Computed values

When zinc-blende GaN (F-43m) is calculated with GW (G₀W₀@PBE), the calculated smallest direct gap is 2.770 eV. As measured, it has a band gap of 3.28 eV (zincblende, 0 K).
We ran DFT-PBE on orthorhombic NiCoSi2 (Pmn21) and found that its density of states within about 0.2 eV of the Fermi level is 0.356 states/eV per atom.
We ran PBE+D3(BJ) on monoclinic InSbTe3 (Cm) and found that its volume is 30.8 Å³/atom.
When Ni3Pd3InSn (Pmm2) is calculated with DFT-r2SCAN, the density of states within about 0.2 eV of the Fermi level is 0.662 states/eV per atom, the spin polarisation near the Fermi level is -38.97 % and the largest spin moment on one atom is 0.999 μB.
We ran DFT-PBEsol on trigonal Ga2InAlO6 (P-3m1) and found that its lowest optical phonon at the zone centre (negative if imaginary) is 97.10 cm⁻¹, its mean electronic relative permittivity is 4.129, its long-wavelength refractive index (mean over directions) is 2.032 and its birefringence (extraordinary less ordinary index) is 0.015.
We ran DFT (LDA) on trigonal PtPdCo (P3m1) (same cell size and shape as CoPdNi) and found that its net moment is 0.80 μB/atom.
We ran PET-OMAD-S (machine-learned potential) on GaAlP2 (P-4m2) and found that its volume is 20.3 Å³/atom.
When rhombohedral Al4CoRhNb2 (R-3m) (pressure: 12 GPa) is calculated with WC (remark: doubtful), the density of states within about 0.2 eV of the Fermi level is 0.522 states/eV per atom and the spin polarisation near the Fermi level is 12.31 %.
We ran DFT-PBE on orthorhombic Co7Fe (Cmm2) and found that its lattice constant a is 4.988 Å, its lattice constant b is 8.130 Å, its lattice constant c is 4.314 Å, its density is 8.892 g/cm³, its mean distance to the nearest neighbour is 2.470 Å and its shortest distance from Co to its first shell of neighbours is 2.460 Å.
When Na2TaNbO6 (R3) is calculated with SevenNet-0 (machine-learned potential), the lowest optical phonon at the zone centre (negative if imaginary) is 72.62 cm⁻¹.
When trigonal Ge2Si3C5 (P3m1) (-1.5% (0001) biaxial strain) is calculated with HSE06@PBE, the calculated band gap is 2.62 eV.
When trigonal CaMg2PBi (P3m1) is calculated with DFT-PBE, the hole mass (harmonic mean over directions) is 0.218 m_e.
We ran DFT-PBEsol on cubic calcium chloride (CaCl2) (Fm-3m) and found that its volume is 24.3 Å³/atom. In the lab, CaCl2 (Pnnm) shows a volume of 28.09 Å³/atom (diffraction).
We ran DFT (LDA) on ScSbO4 (I41/amd) and found that its elastic constant C33 is 337.3 GPa, its elastic constant C44 is 67.75 GPa, its Poisson's ratio (Hill average) is 0.382, its longitudinal speed of sound in a polycrystal is 6.519 km/s, its transverse speed of sound in a polycrystal is 2.845 km/s and its elastic Debye temperature is 411.1 K.
When orthorhombic VTiMoNbSi4 (Pmm2) (+2.4% (010) biaxial strain) is calculated with DFT (LDA), the density of states within about 0.2 eV of the Fermi level is 0.588 states/eV per atom, the energy relative to the unstrained cell is 9.711 meV/atom and the mean in-plane stress, positive in tension is 4.052 GPa.
When trigonal Ga2BaH2 (P-3m1) is calculated with DFT-PBEsol, the density of states within about 0.2 eV of the Fermi level is 0.053 states/eV per atom.
We ran PBE+D3(BJ) on trigonal Mo2S3Se (P3m1) (-1.5% uniaxial deformation along [1-100]) and found that its mean transverse strain is 0.278 %.
We ran SevenNet-0 (machine-learned potential) on orthorhombic AuCoSi2 (Pmn21) (remark: doubtful: it relaxed to a cell whose proportions differ from the given one's by over 8%) and found that its bulk modulus is 135 GPa.
When orthorhombic Ni2PbO3 (Cmmm) (pressure: 6 GPa) is calculated with TPSS, the net moment is 0.19 μB/atom.
We ran WC on zinc blende silicon carbide (-1.2% uniaxial deformation along [001]) and found that its hole mass (harmonic mean over directions) is 0.550 m_e, its energy relative to the unstrained cell is 1.680 meV/atom and its uniaxial stress, positive in tension is -3.746 GPa. In experiments on unstrained SiC (3C, F-43m), the hole mass is 0.45 m_e.
We ran PBE+rVV10L on Mo4S5SeTe2 (Cm) and found that its calculated smallest direct gap is 0.757 eV.
We ran MACE-MPA-0+D3(BJ) (machine-learned potential) on trigonal Al4TeSeS2 (P3m1) and found that its bulk modulus is 29 GPa.
We ran DFT-r2SCAN on tetragonal Zn4MgO5 (I-4m2) (pressure: 7.5 GPa) and found that its hole mass (harmonic mean over directions) is 0.814 m_e.
When cassiterite (tin dioxide) is calculated with vdW-DF (remark: doubtful), the elastic constant C11 is 108.3 GPa, the elastic constant C12 is 168.2 GPa, the elastic constant C13 is 98.79 GPa, the elastic constant C33 is 310.2 GPa and the elastic constant C44 is 68.39 GPa. In the lab, it shows a C11 of 261.7 GPa (cassiterite (rutile structure), 298 K), a C12 of 177.2 GPa (single crystal), a C13 of 155.5 GPa (single crystal), a C33 of 449.6 GPa (single crystal) and a C44 of 103.1 GPa (single crystal, 300 K).